First-principles data

| compound | symmetry | system | lab value | functional | remark | maximum zone-center phonon frequency (no LO-TO splitting) [cm⁻¹] |
|---|---|---|---|---|---|---|
| SnGe₃S₂Se₂ | R3m | (0001) biaxial strain, ε = -1% | - | r2SCAN meta-GGA | doubtful: it relaxed to a cell whose proportions differ from the given one's by over 8%; without LO-TO splitting | 281 |
| Mg₆SO₃Se₂ | P1 | pressure: 6 GPa | - | GGA-PBEsol | without LO-TO splitting | 623 |
| wolframite-type MoNiO₄ | P2/c | (010) biaxial strain, ε = -1% | unstrained MoNiO4 (P2/c): highest zone-centre phonon = 852 cm⁻¹ (polycrystal, 295 K, Raman spectroscopy) | r2SCAN meta-GGA | not the ground state; without LO-TO splitting | 849 |
| MgCdS₂ | R3m | - | - | HSE06 hybrid DFT | without LO-TO splitting | 375 |